Computed values

1. hexagonal NNi3 in P6_322, no. 182: vdW-DF2 average DOS within approximately ±0.2 eV of the Fermi level 0.594 states/eV per atom
2. tetragonal Rh6SbTa in P4/mmm, no. 123, uniaxial strain ∥ [110]: -3.6%: GGA-PBEsol average DOS within approximately ±0.2 eV of the Fermi level 0.622 states/eV per atom, strain energy Es 25.63 meV/atom, applied uniaxial stress (σ > 0 for tension) -16.39 GPa
3. Nb3Al2 in P4/mbm: MS2 average DOS within approximately ±0.2 eV of the Fermi level 0.394 states/eV per atom
4. VPt3 in Pm-3m: r²SCAN average DOS within approximately ±0.2 eV of the Fermi level 0.934 states/eV per atom, Fermi-surface average of vF 2.953 10⁵ m/s, spin polarization near EF 61.44 %, polycrystalline shear modulus in the Voigt-Reuss-Hill approximation 117.0 GPa, Hill-averaged Young's modulus 303.7 GPa, elastic stiffness coefficient c11 367.4 GPa
5. tetragonal CaFe4LaSi4 in P4/mmm, no. 123: HSE average DOS within approximately ±0.2 eV of the Fermi level 0.301 states/eV per atom
6. monoclinic O6V2W in C2, no. 5, ferromagnetic: r²SCAN average DOS within approximately ±0.2 eV of the Fermi level 0.167 states/eV per atom, spin polarization near EF 93.32 %, max. atomic spin moment ms 1.630 μB; vs experiment: O6V2W (P42/mnm): ordered moment = 0.9 μB (for V, neutron powder diffraction)
7. tetragonal GaMoRh6 in P4/mmm, no. 123: r²SCAN average DOS within approximately ±0.2 eV of the Fermi level 0.609 states/eV per atom
8. hexagonal Al3Pd2Sc in P6/mmm, no. 191: r²SCAN average DOS within approximately ±0.2 eV of the Fermi level 0.404 states/eV per atom, polycrystalline shear modulus in the Voigt-Reuss-Hill approximation 73.02 GPa, Hill-averaged Young's modulus 184.2 GPa, elastic stiffness coefficient c11 207.6 GPa, elastic stiffness coefficient c12 75.09 GPa, elastic stiffness coefficient c13 79.45 GPa
9. tetragonal BrCl3Cs2Cu in I4mm, no. 107: DFT-LDA average DOS within approximately ±0.2 eV of the Fermi level 0.502 states/eV per atom
10. trigonal C2TaTi3Tl2 in P3m1, no. 156: LDA (VWN) average DOS within approximately ±0.2 eV of the Fermi level 0.387 states/eV per atom
11. tetragonal Co3Ni2Pt2Ru in P-4m2, no. 115, P = 4 GPa: WC average DOS within approximately ±0.2 eV of the Fermi level 1.365 states/eV per atom, spin polarization near EF -28.45 %, max. atomic spin moment ms 1.630 μB
12. orthorhombic Cu3Ga2Ni3 in Pmmm, no. 47: optB86b-vdW (remark: doubtful) average DOS within approximately ±0.2 eV of the Fermi level 0.364 states/eV per atom
13. Pt2Ge3Se5 in R-3m, at 12 GPa: r²SCAN (remark: doubtful) average DOS within approximately ±0.2 eV of the Fermi level 0.366 states/eV per atom
14. rhombohedral BaCa2Cu2Si2 in R-3m, no. 166, fixed BaCa2Cu2Ga2 cell: GGA-PBEsol average DOS within approximately ±0.2 eV of the Fermi level 0.514 states/eV per atom
15. hexagonal AlMg2Ni in P6_3/mmc, no. 194, +1.5% strain along the [1-100] axis, no transverse cell relaxation: DFT-LDA average DOS within approximately ±0.2 eV of the Fermi level 0.357 states/eV per atom
16. monoclinic AsHgSn in C2, no. 5: OFR2 average DOS within approximately ±0.2 eV of the Fermi level 0.382 states/eV per atom
17. tetragonal FeGa2Ti2 in P4/mbm, no. 127, -3% isotropic strain within the (001) plane: OFR2 average DOS within approximately ±0.2 eV of the Fermi level 0.576 states/eV per atom, spin polarization near EF 1.48 %, max. atomic spin moment ms 1.780 μB
18. tetragonal Au8In in I4/mmm, no. 139, uniaxial strain ∥ [110]: -1.5%: optPBE-vdW (remark: doubtful) average DOS within approximately ±0.2 eV of the Fermi level 0.323 states/eV per atom
19. cubic CdO in Fm-3m, no. 225, ε_biax = +2% in the (001) plane, all other strains zero: DFT-LDA average DOS within approximately ±0.2 eV of the Fermi level 0.227 states/eV per atom, Fermi-surface average of vF 2.296 10⁵ m/s, strain energy Es 10.48 meV/atom, avg. in-plane stress (+ = tension) 6.186 GPa
20. hexagonal CrSb2Zr6 in P-62m, no. 189, uniaxial strain ∥ [1-100]: -1%: HISS average DOS within approximately ±0.2 eV of the Fermi level 0.396 states/eV per atom, strain energy Es 0.966 meV/atom, applied uniaxial stress (σ > 0 for tension) -1.538 GPa
21. CoPtSi2 in Pmc21: GGA-PBEsol average DOS within approximately ±0.2 eV of the Fermi level 0.231 states/eV per atom, polycrystalline shear modulus in the Voigt-Reuss-Hill approximation 102.5 GPa, Hill-averaged Young's modulus 264.0 GPa, Poisson's ratio from the Hill-averaged bulk and shear moduli 0.287, longitudinal wave velocity of the polycrystalline aggregate 5.900 km/s, transverse elastic wave velocity in the polycrystal 3.224 km/s
22. cubic CoIrMgSn in F-43m, no. 216, +1.5% isotropic strain within the (110) plane: HLE17 average DOS within approximately ±0.2 eV of the Fermi level 0.454 states/eV per atom, Fermi-surface average of vF 5.961 10⁵ m/s, spin polarization near EF -9.35 %, max. atomic spin moment ms 1.352 μB
23. NbRu2Al6 in Fmmm: GGA-PBEsol average DOS within approximately ±0.2 eV of the Fermi level 0.813 states/eV per atom, spin polarization near EF -2.21 %, max. atomic spin moment ms 0.256 μB
24. tetragonal Ge2TaV2 in P4/mbm, no. 127, +2% strain along the [100] axis, no transverse cell relaxation: r²SCAN average DOS within approximately ±0.2 eV of the Fermi level 0.695 states/eV per atom, strain energy Es 1.210 meV/atom, applied uniaxial stress (σ > 0 for tension) 3.052 GPa
25. La4Zn2Al in R-3m: GGA-PBEsol average DOS within approximately ±0.2 eV of the Fermi level 1.008 states/eV per atom
26. Ca3Hg2As4 in C2/m: WC average DOS within approximately ±0.2 eV of the Fermi level 0.119 states/eV per atom
27. orthorhombic NiSi3Ti in Cmmm, no. 65, fixed ZrNiSi3 cell: r²SCAN average DOS within approximately ±0.2 eV of the Fermi level 0.292 states/eV per atom
28. hexagonal AgAu5 in P-62m, no. 189: HSEsol average DOS within approximately ±0.2 eV of the Fermi level 0.230 states/eV per atom
29. TaAg3 in P4/nmm: HSE average DOS within approximately ±0.2 eV of the Fermi level 0.373 states/eV per atom
30. tetragonal AlFe3 in I4/mmm, no. 139, ferromagnetic: GGA-PBEsol average DOS within approximately ±0.2 eV of the Fermi level 0.905 states/eV per atom, spin polarization near EF -40.95 %, max. atomic spin moment ms 2.312 μB; vs experiment: AlFe3 (ordered bcc, Fm-3m): ordered moment = 2.14 μB (for Fe, Fe site with eight Fe neighbours)
31. La2Cr2C3 in C2/m: r²SCAN average DOS within approximately ±0.2 eV of the Fermi level 0.601 states/eV per atom
32. B19 PdTi in Pmma, no. 51: SOGGA average DOS within approximately ±0.2 eV of the Fermi level 1.176 states/eV per atom, Fermi-surface average of vF 2.980 10⁵ m/s